First-principles data

crystal, space group, theory, remark, formation enthalpy [eV per atom], measured
Nb2W2RuC5, P3m1, DFT (r2SCAN), -, -0.09, -
Na2Ni2PdSe4, C2/m, r2SCAN+rVV10, -, -0.62, -
La3BiAs2, Immm, PET-OMAD-S (machine-learned potential), -, -1.19, -
InGaNAs, Pmn21, hybrid DFT (HSE06), -, -0.14, -
TaSb4, C2/c, PET-OMat-S (machine-learned potential), -, 0.15, -
PbMg3SeTe3, P3m1, DFT (PBEsol), -, -0.72, -
SrRh2Sb2, P3221, DFT (r2SCAN), -, -0.69, -
Ti2Zr3WC3, P3m1, hybrid DFT (HSE06), -, -0.56, -
LuScV2O8, I-4, optB88-vdW, doubtful: it includes the strain energy of another functional's geometry, -3.19, -
Ta5Nb3, P4/mmm, PET-OMAD-S (machine-learned potential), -, 0.00, -
HfMoSi, Fmmm, DFT (PBEsol), -, -0.54, -
Ag4SiGeTe6, Cm, DFT (PBEsol), -, -0.02, -
MgSnSbBi, R3m, PET-OMat-S (machine-learned potential), -, 0.01, -
Ba2AuP, Fm-3m, DFT (r2SCAN), -, -1.06, -
PtNi2Cu3, P-6m2, DFT (PBEsol), -, 0.03, -
Sc2GeS4, C2/m, DFT-LDA, doubtful: it includes the strain energy of another functional's geometry, -1.55, -
CdN6, C2, DFT-LDA, doubtful: it includes the strain energy of another functional's geometry, 0.23, CdN6 (Pbca): formation enthalpy 0.6678 eV/atom (298 K)
Zr2GaN, R3m, LAK, doubtful: it includes the strain energy of another functional's geometry, -1.17, -
CaAgAs, F-43m, DFT (PBEsol), -, -0.60, -
Ti5Rh4Al, P4/mmm, hybrid DFT (HSE06), -, -0.76, -
In5P2As3, I-4m2, DFT (r2SCAN), -, -0.38, -
K2Ca2AsP, P-4m2, r2SCAN+D3(BJ), -, -0.84, -
Zn2NH, R-3m, DFT (r2SCAN), -, 0.29, -
hexagonal C40 TiSi2, -, PET-MAD-S 1.6 (machine-learned potential), -, -0.51, TiSi2 (Fddd): formation enthalpy -171 kJ/mol (solute-solvent drop calorimetry)
RuPd5GeSi2, Amm2, DFT (r2SCAN), -, -0.51, -
LiAgZnBr4, I-4, DFT (r2SCAN), -, -1.17, -
MgTiPt6, P4/mmm, DFT (PBEsol), -, -0.78, -
HfCu2, P6/mmm, PET-MAD-S 1.6 (machine-learned potential), -, -0.14, -
CoNi2Cu3Zn3Al3, Cmm2, AM05, doubtful: it includes the strain energy of another functional's geometry, -0.30, -
CdRh2Al, Fm-3m, mBEEF, -, -0.59, -
BaCa2SiO5, P-42m, DFT (PBEsol), -, -2.92, -
WRu5, P-62m, hybrid DFT (HSE06), -, -0.05, -